First-principles data

Bi2Hf4Ir3Pt2ScSn2Te (space group Imm2) by HSE06 → calculated least direct gap 0.65 eV
ordered K0.75Li0.25Si (space group Pnma) by HSE06 → calculated least direct gap 2.15 eV
NiO6V2 (space group C2/m) by r2SCAN → calculated least direct gap 2.11 eV
Ba2Li3N4Nb (space group Cc) by HSE06 → calculated least direct gap 3.35 eV, calculated band gap with spin-orbit coupling 3.27 eV, density 4.76 g/cm³, energy above competing phases 3 meV/atom
Al3AsS6 (space group P6_3) by HSE06 → calculated least direct gap 3.61 eV
O4Tl3V (space group Imm2) by HSE06 → calculated least direct gap 3.41 eV
tetragonal inverse spinel GeO4Zn2 by HSE06 → calculated least direct gap 3.76 eV; vs experiment: GeO4Zn2 (R-3): band gap = 4.68 eV
In2Se3 (space group Cm) by HSE06 → calculated least direct gap 1.60 eV; vs experiment: In2Se3 (phase not stated): smallest direct gap = 1.42 eV (direct)
La3Sc2Ga3O12 (space group Ia-3d) by r2SCANh → calculated least direct gap 4.81 eV, density 5.70 g/cm³, energy above competing phases -35 meV/atom
Al5Lu3O12 (space group Ia-3d) by HSE06 → calculated least direct gap 6.66 eV, calculated band gap with spin-orbit coupling 6.62 eV; vs experiment: band gap = 7.0 eV (garnet), optical gap = 7.28 eV (8 K, host exciton peak)
NbO4Sc (space group I-4m2) by HSE06 → calculated least direct gap 3.79 eV, density 4.28 g/cm³, energy above competing phases 24 meV/atom; vs experiment: NbO4Sc (P2/c): optical gap = 4.8 eV (from a fit with excitons, not a Tauc plot, at room temperature, by diffuse reflectance, on a powder)
ordered W0.5Mo0.5S2 (space group P-6m2) by HSE06 → calculated least direct gap 1.89 eV; vs experiment: W0.5Mo0.5S2 (alloy, 2H, P63/mmc): smallest direct gap = 1.94 eV (80 K, reflectance spectroscopy)
GeSSe (space group Pmmn) by HSE06 → calculated least direct gap 1.36 eV, calculated band gap with spin-orbit coupling 1.05 eV
Hf2O8SiTi (space group I-4) by HSE06 → calculated least direct gap 5.25 eV
AsSScSe2 (space group P6_3/m) by HSE06 → calculated least direct gap 1.79 eV
O4PtTi (space group Pnma) by HSE06 → calculated least direct gap 3.18 eV
MgPa2O6 (space group C2/c) by HSE06 → calculated least direct gap 4.73 eV, density 8.79 g/cm³, energy above competing phases 7 meV/atom
Li2Ti5Mo3O20 (space group Pnc2) by r2SCANh → calculated least direct gap 2.40 eV, calculated band gap with spin-orbit coupling 2.40 eV, density 4.56 g/cm³, energy above competing phases 31 meV/atom
Mg2N3Ta (space group C2/m) by HSE06 → calculated least direct gap 2.54 eV
CrTi3O3N3 (space group R3) by r2SCAN → calculated least direct gap 1.55 eV
CuSbTe2 (space group R-3m) by HSE06 → calculated least direct gap 0.70 eV
As2MgSi (space group Pna2_1) by r2SCANh → calculated least direct gap 2.44 eV, calculated band gap with spin-orbit coupling 2.18 eV, density 3.59 g/cm³, energy above competing phases -20 meV/atom; vs experiment: As2MgSi (I-42d): band gap = 1.83 eV, optical gap = 1.83 eV (at an unstated temperature)
AlBa3FO4 (space group Pnma) by HSE06 → calculated least direct gap 4.93 eV
Ag3S2Se2Ta (space group Pmn2_1) by HSE06 → calculated least direct gap 2.41 eV
AlIrSi6 (space group R-3) by HSEsol → calculated least direct gap 1.41 eV, density 5.07 g/cm³, energy above competing phases 54 meV/atom
CoO4Rh2 (space group Fd-3m) by r2SCAN+U → calculated least direct gap 1.28 eV
ordered Mg0.5Zn0.5Sb2 (space group P4_1) by HSE06 → calculated least direct gap 1.47 eV
MgZnGeO4 (space group Imma) by HSE06 → calculated least direct gap 4.21 eV, calculated band gap with spin-orbit coupling 4.21 eV, density 5.22 g/cm³, energy above competing phases 21 meV/atom
chalcopyrite As2MgSn (space group I-42d) by HSE06 → calculated least direct gap 1.30 eV
O13Ti5W (space group P-1) by r2SCAN → calculated least direct gap 2.45 eV, calculated band gap with spin-orbit coupling 2.40 eV
InLiPtZr (space group F-43m) by HSE06 → calculated least direct gap 2.13 eV, density 9.91 g/cm³, energy above competing phases -101 meV/atom
ZnIn2GeN4 (space group I-42m) by HSE06 → calculated least direct gap 1.52 eV, calculated band gap with spin-orbit coupling 1.52 eV